Simulation summary

Al5C3N (space group P6_3mc, #186) by r2SCANh -> calculated energy gap 1.70 eV; vs experimental value: Al5C3N (alloy, P63/mmc): band gap = 2.2 eV
NiZr12Sn3O32 (space group I-42m, #121) by hybrid DFT (HSE06) -> calculated energy gap 1.60 eV
K2Ga4O7 (space group P2_1/c, #14) by an optimally tuned hybrid with spin-orbit coupling -> calculated energy gap 5.70 eV
C15 LaIr2 by DFT (r2SCAN) -> calculated energy gap 0.00 eV; vs experimental value: band gap = 0 eV (a metal, no gap)
Mg2Co3Si (space group P6_3/mmc, #194) by DFT (r2SCAN) -> calculated energy gap 0.00 eV
Ti4Ga3Ge5 (space group I-4m2, #119) by DFT (r2SCAN) -> calculated energy gap 0.00 eV
Li2MgPb (space group Fm-3m, #225) by r2SCAN+rVV10 -> calculated energy gap 0.00 eV
zircon-type lutetium orthovanadate (space group I4_1/amd, #141) by hybrid DFT (HSE06) -> calculated energy gap 4.48 eV; vs experimental value: band gap = 3.8 eV (single crystal)
SrCa2P2 (space group P-3m1, #164) by hybrid DFT (HSE06) -> calculated energy gap 2.33 eV
CsGaP (space group Immm, #71) by hybrid DFT (HSE06) -> calculated energy gap 0.25 eV
ScMoO4 (space group C2/m, #12) by hybrid DFT (HSE06) -> calculated energy gap 1.83 eV
C3AsN3F8 (space group C2/c, #15) by DD-r2SCANH with spin-orbit coupling -> calculated energy gap 9.36 eV
Na7Sr8Mn8PdH48 (space group P1, #1) by hybrid DFT (HSE06) -> calculated energy gap 2.02 eV
Cs8Cu16IrV7Se32 (space group P1, #1) by hybrid DFT (HSE06) -> calculated energy gap 1.44 eV
Y3Cu4Ge4 (space group Immm, #71) by DFT (r2SCAN) -> calculated energy gap 0.00 eV
magnesium germanium arsenide (MgGeAs2) (space group I-42d, #122) by DD-r2SCANH with spin-orbit coupling -> calculated energy gap 1.61 eV